Compound	Symmetry	System	Method	Remark	Highest zone-center phonon [cm⁻¹]	experiment
9R-barium ruthenate	R3̄m	uniaxial [112̄0] strain of -3.6%, laterally clamped	DFT-r2SCAN	without LO-TO splitting	694	unstrained BaRuO3 (9-layer polytype, R-3m): highest zone-centre phonon 625 cm⁻¹ (single crystal, 300 K, Raman scattering)